SevenNet-l3i5 (machine-learned potential) gives SeV (P6₃/mmc, #194) (remark: not the ground state) a V/N of 17.8 Å3/atom. In experiments on it, the volume is 16.59 Å³/atom (diffraction).
TPSS gives AlBN₂ (P4̄m2, #115) a V/N of 8.2 Å3/atom.
DFT (LDA) predicts that CdTl (P4/mmm, #123) has a V/N of 23.7 Å3/atom.
DFT-PBEsol predicts that mixed-valence perovskite AuBr₃Cs has a V/N of 32.9 Å3/atom.